## cubic CsGeI3 (Pm-3m, cubic)
WC results
calculated band gap: 0.5 eV
experimental value: CsGeI3 (perovskite): band gap = 1.6 eV

## hexagonal CdTe, at 1 GPa
WC results
lowest optical phonon at the zone centre (negative if imaginary): 18.56 cm⁻¹

## HfZrO4 (P-4m2)
PET-OMat-S (machine-learned potential) results
lowest optical phonon at the zone centre (negative if imaginary): 73.44 cm⁻¹

## Sb4NI (P3m1)
rev-vdW-DF2 results
volume: 26 Å³ per atom

## trigonal AlIn2N3 (P3m1, trigonal)
PBEsol results
lattice constant a: 3.393 Å
lattice constant c: 16.59 Å
density: 5.998 g/cm³
mean distance to the nearest neighbour: 2.026 Å
shortest distance from N to its first shell of neighbours: 1.873 Å
longest distance from N to its first shell of neighbours: 2.191 Å

## cubic AlLaO3 (Pm-3m, cubic)
PBE results
volume: 11 Å³ per atom
experimental value: volume = 11.11 Å³/atom (diffraction)

## trigonal VNbTa2Ge2 (P3m1, trigonal)
PET-OMat-S (machine-learned potential) results
volume: 18 Å³ per atom

## rhombohedral Zn3Be2S3Se2 (R3m, rhombohedral)
r2SCAN results
remark: doubtful: it includes the strain energy of another functional's geometry
energy of formation: -0.9 eV per atom

## orthorhombic NbTiGe2 (Cmmm, orthorhombic), +3.6% shear strain between [010] and [001]
PET-OMat-S (machine-learned potential) results
energy relative to the unstrained cell: 1.370 meV/atom
shear stress: 0.682 GPa

## trigonal ordered In0.5Al0.5BN2 (P3m1, trigonal)
SevenNet-0 (machine-learned potential) results
bulk modulus: 178 GPa

## trigonal Zr3S5Se (P3m1, trigonal)
PBE+D3(BJ) results
hole mass (harmonic mean over directions): 0.304 m_e
shear modulus (Hill average): 27.65 GPa
Young's modulus (Hill average): 67.17 GPa
elastic constant C11: 133.4 GPa
elastic constant C12: 26.40 GPa

## cubic TaBaO3 (Pm-3m, cubic)
rev-vdW-DF2 results
volume: 14 Å³ per atom

## trigonal WZr2SnS8 (P3m1, trigonal)
GFN1-xTB (tight binding) results
remark: doubtful: it relaxed to a cell whose proportions differ from the given one's by over 8%
elastic constant C33: 71.06 GPa
elastic constant C44: 5.80 GPa

## hexagonal RhTi (P-6m2, hexagonal), on the lattice of TiCo
SCAN results
density of states within about 0.2 eV of the Fermi level: 0.991 states/eV per atom
mean Fermi velocity: 3.235 10⁵ m/s

## hexagonal Sn2CuIn (P-6m2, hexagonal)
PET-OMat-S (machine-learned potential) results
bulk modulus: 55 GPa

## orthorhombic perovskite ZrBaS3, -4.5% biaxial strain in the (010) plane, other dimensions held
PBE results
mean in-plane stress, positive in tension: -8.345 GPa

## rock-salt CsH
PBEsol results
mean electronic relative permittivity: 3.296
long-wavelength refractive index (mean over directions): 1.815
birefringence (extraordinary less ordinary index): 0.000
experimental value: refractive index = 1.28 (at 589 nm)

## MnFePtCo (P4mm)
MACE-MPA-0 (machine-learned potential) results
volume: 13 Å³ per atom

## TiNbPt4Al2 (P4/mmm)
PBE results
density of states within about 0.2 eV of the Fermi level: 0.857 states/eV per atom

## rhombohedral Sb, -1.2% biaxial strain in the (0001) plane
PET-OMat-S (machine-learned potential) results
volume: 32 Å³ per atom
experimental value: unstrained Sb (R-3m): volume = 29.96 Å³/atom (4 K, diffraction)

## hexagonal PdPtSi (P-62m, hexagonal), -0.5% biaxial strain in the (0001) plane
SevenNet-l3i5 (machine-learned potential) results
lowest optical phonon at the zone centre (negative if imaginary): 35.99 cm⁻¹

## fluorite SiO2
PBE results
volume: 8 Å³ per atom
experimental value: SiO2 (P3221): volume = 12.56 Å³/atom (diffraction)

## rhombohedral AlLuO3 (R3c, rhombohedral)
PBEsol results
remark: doubtful
hole mass (harmonic mean over directions): 0.895 m_e

## α-PbO2-type TiO2
LDA results
remark: doubtful
mean electron mass: 1.96 electron masses
experimental value: TiO2 (anatase, I41/amd): electron mass = 1 m_e (smallest effective mass, slightly oxygen-deficient)